Calculated properties

- monoclinic Zr$_{4}$Zn$_{2}$O (space group C2/m): the RPA on the bulk modulus (on r2SCAN's orbitals) bulk modulus in the random-phase approximation 129 GPa
- orthorhombic TiSn$_{2}$O$_{6}$ (space group Pbcn), no spin: DFT (r2SCAN) average volume per atom 11.3 A^3/atom
- triclinic FeP$_{4}$O$_{11}$ (space group P-1): r2SCAN+U (remark: the magnetic order is undecided) largest atomic magnetic moment 3.47 Bohr magnetons, J$_{s}$ 0.00 T, energy of the lowest non-ferromagnetic order relative to the ferromagnetic state -1 meV per magnetic atom
- VTe2 (space group C2/m): r2SCAN+rVV10 average volume per atom 25.9 A^3/atom [experiment: volume = 24.47 Å³/atom (diffraction)]
- rock-salt ZrN, (100) surface plane: DFT (r2SCAN) surface energy 1.59 J/m2
- Mg3HfCu8 (space group P3m1): derived from VASP (r2SCAN) and from the RPA on formation and cohesion (on r2SCAN's orbitals) absolute deviation of the functional's formation energy E$_{f}$ from the RPA value 0.01 eV/atom
- orthorhombic Li$_{3}$MoO$_{4}$ (space group Pmmn), (001) surface plane: DFT (r2SCAN) work function φ 2.97 eV
- trigonal ScHf$_{3}$N$_{2}$ (space group P-3m1): DFT (r2SCAN) strain at ultimate tensile strength (UTS) 16 %, ideal tensile strength in the [001] direction 25.2 GPa